DFT results

PBEsol gives RuNiZn2 [P4/mmm] a density of states within about 0.2 eV of the Fermi energy of 0.955 states/eV per atom, an average v_F of 3.087 10⁵ m/s, a polycrystalline shear modulus in the Voigt-Reuss-Hill approximation of 48.17 GPa, an E_Hill of 133.3 GPa, an elastic modulus C11 of 202.6 GPa and an elastic modulus C12 of 197.2 GPa.
optB86b-vdW predicts that TaW2N3 [P4/mmm] has a density of states within about 0.2 eV of the Fermi energy of 0.239 states/eV per atom.
PET-MAD-S 1.6+D3(BJ) (machine-learned potential) gives AlAsSiSe [P3m1] (+1% [11-20] uniaxial strain) a cell volume per atom of 23.7 Å^3/atom.
In experiments on SrO (NaCl type, Fm-3m), the formation enthalpy is -592 kJ/mol, or -3.068 eV/atom (298 K). r2SCAN predicts that SrO (strontium oxide) [P63/mmc] (P63/mmc before relaxation) has a formation energy of -2.89 eV/atom.
PET-OMat-S (machine-learned potential) gives Ta5Rh [P4/mmm] (+1% (001) biaxial strain) (remark: without LO-TO splitting) an ω_max(Γ) of 175 1/cm.
OFR2 predicts that Ta2Ru2RhCo3 [C2/m] has a density of states within about 0.2 eV of the Fermi energy of 0.941 states/eV per atom.
r2SCAN predicts that MgYAlGe2 [P3m1] (remark: doubtful) has a room-temperature resistivity of 62.6 μΩ·cm.
BEEF-vdW predicts that SrLaPt2Zn2 [P-3m1] (remark: doubtful) has a density of states within about 0.2 eV of the Fermi energy of 0.617 states/eV per atom.
mTASK predicts that Ba2Ta2O7 [C2/m] (remark: doubtful) has a CBM effective mass of 1.81 m₀.
Experiment gives LaVO4 (P21/c) a highest zone-centre phonon of 882 cm⁻¹ (single crystal, polarized Raman). PBEsol predicts that LaVO4 (lanthanum vanadate) [Pban] (remark: without LO-TO splitting) has an ω_max(Γ) of 804 1/cm.
PBEsol gives ZrPtNi4 [F-43m] (at p = 2.5 GPa) a density of states within about 0.2 eV of the Fermi energy of 1.047 states/eV per atom.
Measurements on Ir (Fm-3m) find a band gap of 0 eV (a metal, no gap). HISS predicts that fcc iridium [Fm-3m] has a calculated E_g of 0.00 eV.
DSH predicts that SrMgS2 [P4/mmm] has a calculated E_g of 3.13 eV.
BEEF-vdW predicts that Cd3Sb2S4Te2 [R-3m] (lattice fixed to that of Ca3Sb2S4Te2) has a calculated direct band gap of 0.963 eV.
HSE06 gives HfZrNiS4 [Cm] a calculated E_g of 0.87 eV.
PET-OMat-S (machine-learned potential) predicts that Na2InGaH4 [Amm2] has a cell volume per atom of 16.8 Å^3/atom.
In experiments on Bi (R-3m), the volume is 35.07 Å³/atom (78 K, diffraction). r2SCAN gives rhombohedral bismuth [R-3m] a cell volume per atom of 36.8 Å^3/atom.
HSE06 predicts that LaPtGe [P63/mmc] (remark: doubtful: it includes the strain energy of another functional's geometry) has a formation energy of -1.20 eV/atom.
DD-RSH-CAM gives ZnLuNO [Pmma] a calculated E_g of 2.81 eV.
r2SCAN predicts that BaMgAu [P4/nmm] has a lattice parameter a of 4.463 angstrom, a length of lattice vector c of 9.254 angstrom, a crystallographic density D_x of 6.462 g/cm^3 and a mean NN distance of 3.009 angstrom.
r2SCAN gives BaCdOPo [P63mc] a harmonic mean of the directional hole effective masses of 0.260 m₀.
PBEsol predicts that CsAgC2 [P4/mmm] has a CBM effective mass of 0.47 m₀.
PBEsol predicts that Fe2Ga2Ge [P-3m1] (remark: not the ground state) has a lowest Γ-point phonon frequency excluding acoustic modes (imaginary reported as negative) of 115.5 1/cm.
LDA predicts that Ti2Rh4SiGe [Cmmm] (+1.5% (001) biaxial strain) has a density of states within about 0.2 eV of the Fermi energy of 0.467 states/eV per atom.